Zr2WRe3 (R-3m) by r²SCAN => modulus of rigidity (G) 64 GPa, E 177 GPa
Nb₁₁BiSr₈Tl₃RbO₄₀ (Pm, no. 6) by r²SCANh => ΔHf -2.9 eV per atom
SnF₄ (I4/mmm, no. 139) by r²SCAN+rVV10 => atomic volume 13 A^3/atom; vs expt.: volume 13.01 Å³/atom (diffraction)
Pb₄Ca₂BaS₇ (C2/m, no. 12), carriers: holes by HSE06 with spin-orbit coupling where it matters, at 300 K => m*_DOS,h (HSE06) 0.55 mₑ